Ba4HfO6 (R-3c), +1.5% uniaxial strain along [0001]; PBEsol; volume per atom 18 Å3/atom
Hf4CrN5 (I4/m); SevenNet-l3i5 (machine-learned potential); volume per atom 11 Å3/atom
MoW3S6Se2 (No. 8), -0.8% uniaxial deformation along [001]; PET-OMAD-S+D3(BJ) (machine-learned potential); volume per atom 17 Å3/atom
SrLuCuS3 (No. 63); PBE; volume per atom 21 Å3/atom; vs experiment: volume 21.15 Å³/atom (298 K, diffraction)
PdCu3InBi (P-6m2), at 8 GPa; PBE; volume per atom 16 Å3/atom
SnGeSe2 (No. 8); PET-OMat-S (machine-learned potential); volume per atom 26 Å3/atom
willemite-II Si3N4, (001)-plane biaxial strain: -2%; LDA; volume per atom 9 Å3/atom; vs experiment: unstrained Si3N4 (P63/m): volume 10.40 Å³/atom (295 K, diffraction)
CoNiGeSi (P21); PBE; volume per atom 12 Å3/atom
wurtzite GeC (No. 186); PET-OMAD-S (machine-learned potential); volume per atom 12 Å3/atom
Sr3AsBi (No. 221); r2SCAN+SOC; volume per atom 40 Å3/atom
MgZnSe2 (P3m1); PBEsol; volume per atom 24 Å3/atom
Pt6AgIn (No. 123), (110)-plane biaxial strain: -1%; PBEsol; volume per atom 16 Å3/atom
Cd4HgTe5 (No. 44), +0.5% uniaxial deformation along [100]; LDA; volume per atom 33 Å3/atom
TaIrCo2 (P4/mmm); PBEsol; volume per atom 13 Å3/atom
HgZnS2 (No. 156), (0001)-plane biaxial strain: -2%; PET-OMat-S (machine-learned potential); volume per atom 23 Å3/atom
In3GaN4 (No. 6); PET-OMAD-S (machine-learned potential); volume per atom 14 Å3/atom
Zr2Ti2NbN5 (Immm), at 4 GPa; PBEsol; volume per atom 10 Å3/atom
monoclinic GaAlO3, (010)-plane biaxial strain: +2.4%; MACE-MPA-0+D3(BJ) (machine-learned potential); volume per atom 11 Å3/atom
Ni4GeSi3 (No. 146); PET-OMat-S (machine-learned potential); volume per atom 12 Å3/atom
YNbO4 (P21/c), +1.2% biaxial strain in the (001) plane; r2SCAN; volume per atom 13 Å3/atom; vs experiment: unstrained YNbO4 (C2/c): volume 12.36 Å³/atom (diffraction)
Ge2Si (No. 44), P = 8 GPa; PET-MAD-S 1.6 (machine-learned potential); volume per atom 20 Å3/atom
ZrBeSi (No. 194), (11-20)-plane biaxial strain: -3%; PET-MAD-S 1.6 (machine-learned potential); volume per atom 14 Å3/atom
In2Ga (No. 69), Fmm2 configuration; LDA; volume per atom 22 Å3/atom
B2 RbI; PBEsol; volume per atom 41 Å3/atom; vs experiment: RbI (Fm-3m): volume 49.47 Å³/atom (diffraction)